Task: estimate the hybrid DFT (HSE06) result for As substituting for Se in AgCd2GaSe4 (I-42m) (1 in 16) (remark: doubtful).
Answer: calculated largest spacing between adjacent energy levels near the Fermi level 0.536 eV
Measurements on undoped AgCd2GaSe4 (phase not stated) find a band gap of 1.7 eV (293 K, approximate value).

Q: What does hybrid DFT (HSE06) give for Ga<sub>19</sub>N<sub>9</sub>P<sub>12</sub>Pb<sub>2</sub> (P1, no. 1) (closely spaced dopants)?
A: The calculated electronic gap between occupied and empty levels is 0.058 eV.

Task: estimate the TPSS result for W3Pt (Pm-3n).
Answer: electronic DOS in a window of about ±0.4 eV centered on the Fermi energy 0.884 states/eV per atom

Q: What does DFT (PBEsol) give for a V<sub>Ag</sub>[0] center (next to 5 Ag, 1 Ru and 8 Sc) in Ag<sub>3</sub>RuSc<sub>4</sub> (P4/mmm, no. 123) (32 atoms per supercell, pure elements as reference)?
A: The energy of formation is 1.53 eV.

Task: estimate the optB88-vdW result for a V<sub>Hf</sub>[0] center in Ge<sub>2</sub>Hf<sub>2</sub>Ti (P4/mbm, no. 127) (supercell size: 30 atoms).
Answer: electronic DOS in a window of about ±0.4 eV centered on the Fermi energy 0.821 states/eV per atom

Task: estimate the mBEEF result for a (110)-oriented surface of AgCoHf<sub>4</sub> (P4/mmm, no. 123) (t<sub>film</sub> = 6.7 Å).
Answer: electronic DOS in a window of about ±0.2 eV centered on the Fermi energy 1.050 states/eV per atom, spin polarisation in the vicinity of the Fermi level 10.62 % and largest atomic spin magnetic moment 1.424 Bohr magnetons

Task: estimate the DFT (r2SCAN) result for a (010)-oriented surface of ordered Ga<sub>0.75</sub>Al<sub>0.25</sub>N (Cm, no. 8) (t<sub>film</sub> = 6.3 Å).
Answer: mean nearest-neighbour distance 1.856 Å, film thickness (nucleus to nucleus) 4.861 Å and minimum atomic pair distance r<sub>min</sub> 1.786 Å

Task: estimate the HSE06+D3(BJ) result for P substituting for Se (site 1 of 4) in In3GaSe4 (P-6m2) (1 in 24).
Answer: calculated largest spacing between adjacent energy levels near the Fermi level 0.602 eV, calculated electronic gap between occupied and empty levels 0.000 eV and largest atomic spin magnetic moment 0.276 Bohr magnetons

Task: estimate the hybrid DFT (HSE06) result for a Cd<sub>Ga</sub> center (12-fold site) in CaGa<sub>5</sub>Pt (P4/mmm, no. 123) (sublattice concentration 1/20) (remark: doubtful: it includes the strain energy of another functional's geometry).
Answer: substitutional energy 0.14 eV

Q: What does DFT (r2SCAN) give for the (100) surface of WRh3 (I4/mmm) (7.6 Å film)?
A: The surface energy σ is 2.88 J m⁻².

Q: What does DFT (PBEsol) give for the (010) surface of CsK2Br3 (Immm) (3.4 Å film)?
A: The ionization potential is 5.75 eV.

Q: What does HISS give for MnN<sub>3</sub>SrZr (P2<sub>1</sub>/m, no. 11)?
A: The calculated band gap E<sub>g</sub> is 0.00 eV.

Q: What does DFT (PBEsol) give for a (100) slab of Mg<sub>2</sub>ScSn<sub>3</sub> (approximately 9 Å in thickness, {110}-oriented in the parent tetragonal frame, indium in place of the outermost magnesium)?
A: The mean nearest-neighbour distance is 3.080 Å, the thickness t measured between outermost atomic centres is 7.854 Å and the nearest-neighbour distance from a substitution site to the rest of the slab is 3.205 Å.

Q: What does DFT-LDA give for a (100)-oriented surface of AsRhS (Pmn2<sub>1</sub>, no. 31) (t<sub>film</sub> = 9.1 Å)?
A: The vacuum work function is 5.29 eV.

Task: estimate the PET-OMAD-S (machine-learned potential) result for a (110)-oriented surface of Cu<sub>4</sub>PdY<sub>5</sub> (P4/mmm, no. 123) (t<sub>film</sub> = 4.9 Å).
Answer: surface energy σ 0.93 J m⁻²

Task: estimate the CAM-B3LYP result for an As<sub>P</sub> center (6-fold site) in KP<sub>3</sub>Zn<sub>4</sub> (R-3m, no. 166) (sublattice concentration 1/12).
Answer: calculated largest spacing between adjacent energy levels near the Fermi level 3.730 eV and calculated electronic gap between occupied and empty levels 3.730 eV

Q: What does MACE-MPA-0 (machine-learned potential) give for Ca<sub>3</sub>GaZn<sub>2</sub> (P-3m1, no. 164)?
A: The formation energy is -0.33 eV/atom.

Q: What does r2SCAN+SOC give for a (001)-oriented surface of NbRu<sub>6</sub>Ti<sub>5</sub> (Immm, no. 71) (t<sub>film</sub> = 19.5 Å)?
A: The electronic DOS in a window of about ±0.2 eV centered on the Fermi energy is 0.488 states/eV per atom.

Task: estimate the SOGGA result for a (110)-oriented surface of CoPt<sub>5</sub> (P4/mmm, no. 123) (t<sub>film</sub> = 7.7 Å).
Answer: vacuum work function 5.50 eV

Task: estimate the DFT (r2SCAN) result for a H<sub>O</sub> center (next to 1 Al and 1 Si) in sillimanite (Al<sub>2</sub>O<sub>5</sub>Si) (Pnma, no. 62) (sublattice concentration 1/20).
Answer: calculated largest spacing between adjacent energy levels near the Fermi level 3.755 eV and calculated electronic gap between occupied and empty levels 1.643 eV
In the lab, undoped Al2O5Si (Pnma) shows a band gap of 9.1 eV (single crystal, XPS valence edge plus core-level electron energy loss onset).

Task: estimate the DFT (r2SCAN) result for a U<sub>Co</sub>[0] center in CoGa<sub>5</sub>U (P4/mmm, no. 123) (supercell size: 28 atoms) (remark: doubtful).
Answer: electronic DOS in a window of about ±0.4 eV centered on the Fermi energy 0.705 states/eV per atom, spin polarisation in the vicinity of the Fermi level -0.74 %, total spin moment m<sub>s</sub> of the cell 2.153 Bohr magnetons and largest atomic spin magnetic moment 2.119 Bohr magnetons

Task: estimate the HSE06+D3(BJ) result for As substituting for N in AgNCO (P21/m) (1 in 8) (remark: doubtful: it includes the strain energy of another functional's geometry).
Answer: substitutional energy 1.63 eV

Q: What does HISS give for a (10-10) slab of GaLa<sub>6</sub>Sb<sub>2</sub> (ca. 15 Å thick, in the ordered crystal's own setting)?
A: The electronic DOS in a window of about ±0.2 eV centered on the Fermi energy is 0.993 states/eV per atom.

Q: What does DFT (r2SCAN) give for CaCoGe<sub>2</sub>Ni (I-4m2, no. 119)?
A: The unit cell dimension a is 4.025 Å, the length of lattice vector c is 10.07 Å, the ρ is 6.168 g/cc, the mean nearest-neighbour distance is 2.498 Å and the minimum atomic pair distance r<sub>min</sub> is 2.337 Å.